First-principles data

[r2SCAN+U+rVV10] triclinic potassium tin vanadium fluoride (KSn2VF8) in P-1: zz component of the V electric-field-gradient tensor in its principal axis system = -6.23 ×10²¹ V/m², η_Q(V) = 0.98, V quadrupolar coupling constant C_Q (absolute value) = 7.84 MHz, V NQR frequency ν_NQR (highest line) = 1.51 MHz
[r2SCAN+U+rVV10] trigonal rubidium nickel rhodium bromide (RbNiRhBr6) in P312: zz component of the Rb electric-field-gradient tensor in its principal axis system = -4.01 ×10²¹ V/m², η_Q(Rb) = 0.00, Rb quadrupolar coupling constant C_Q (absolute value) = 12.9 MHz, Rb NQR frequency ν_NQR (highest line) = 6.47 MHz, zz component of the Ni electric-field-gradient tensor in its principal axis system = 0.49 ×10²¹ V/m², η_Q(Ni) = 0.00
[r²SCAN] KHoSiS4 in P21: zz component of the K electric-field-gradient tensor in its principal axis system = 0.88 ×10²¹ V/m², η_Q(K) = 0.45, K quadrupolar coupling constant C_Q (absolute value) = 1.28 MHz, K NQR frequency ν_NQR (highest line) = 0.659 MHz, zz component of the Si electric-field-gradient tensor in its principal axis system = -1.08 ×10²¹ V/m², η_Q(Si) = 0.64
[r²SCAN] tetragonal silver chromate in I-42m: zz component of the Ag electric-field-gradient tensor in its principal axis system = 4.65 ×10²¹ V/m², η_Q(Ag) = 0.00, zz component of the Cr electric-field-gradient tensor in its principal axis system = 0.14 ×10²¹ V/m², η_Q(Cr) = 0.00, Cr quadrupolar coupling constant C_Q (absolute value) = 0.509 MHz, Cr NQR frequency ν_NQR (highest line) = 0.255 MHz; vs lab value: Ag2CrO4 (Pnma): field gradient asymmetry 0.28 (for Cr, at 295 K, by nuclear magnetic resonance), quadrupole coupling 4.1 MHz (for Cr, for ⁵³Cr, at 295 K, by nuclear magnetic resonance)